Computed values

Crystal & Space group & Functional & Cell volume per atom [Å³/atom] & measured \\
\hline
ordered NiGe$_{0.5}$Si$_{0.5}$ & Pmc2$_1$ & PET-OMat-S (machine-learned potential) & 13 & - \\
ordered Hf$_{0.5}$Ti$_{0.5}$Se$_2$ & C2/m & PBE+D3(BJ) & 22 & - \\
Ta3Mo3N4 & P4mm & SevenNet-l3i5 (machine-learned potential) & 12 & - \\
ordered PtS$_{0.5}$Se$_{1.5}$ & P2/m & LDA & 19 & - \\
Ni & - & PBE & 11 & volume = 10.94 Å³/atom (diffraction) \\
wurtzite AlP & - & LDA & 20 & - \\
InGaO3 & R3c & r²SCAN & 11 & InGaO3 (P63/mmc): volume = 11.42 Å³/atom (diffraction) \\
Ga$_2$AlAsSb$_2$ & Cm & MACE-MPA-0 (machine-learned potential) & 28 & - \\
InGaN2 & Pmn21 & CHGNet 0.3.0 (machine-learned potential) & 14 & - \\
CsKLiLaCl$_6$ & I$\bar{4}$m2 & PBE & 31 & - \\
Sb$_2$Te$_3$ & Pnma & MACE-MPA-0+D3(BJ) (machine-learned potential) & 32 & Sb2Te3 (R-3m): volume = 31.24 Å³/atom (diffraction) \\
Pt2Si & I4/mmm & PBE & 16 & volume = 15.49 Å³/atom (diffraction) \\
CdI2-type SnSe$_2$ & - & r2SCAN+D3(BJ) & 26 & volume = 25.74 Å³/atom (diffraction) \\
trigonal Te & P3121 & r²SCAN & 36 & volume = 33.77 Å³/atom (diffraction) \\
TaGe2 & P6222 & SevenNet-0 (machine-learned potential) & 16 & volume = 15.79 Å³/atom (diffraction) \\
NaLiNb$_2$O$_6$ & R3 & r2SCAN+D3(BJ) & 11 & - \\
L12 TiZn$_3$ & - & PBEsol & 14 & volume = 15.20 Å³/atom (diffraction) \\
Ag & - & MACE-MPA-0 (machine-learned potential) & 18 & volume = 16.87 Å³/atom (diffraction) \\
CdSb$_4$ & P2$_1$/c & PET-MAD-S 1.6 (machine-learned potential) & 33 & - \\
Cr$_2$FeCoO$_6$ & R3 & PET-OMat-S (machine-learned potential) & 10 & - \\
HfSn$_2$GeSi$_2$N$_8$ & Pm & PBEsol & 14 & - \\
rock-salt SrTe & - & r2SCAN+D3(BJ) & 37 & - \\
ordered Mg$_{0.5}$Hg$_{0.5}$Te & P$\bar{4}$m2 & RPBE & 36 & - \\
ZrNCl & R$\bar{3}$m & vdW-DF-C09 & 17 & volume = 17.29 Å³/atom (diffraction) \\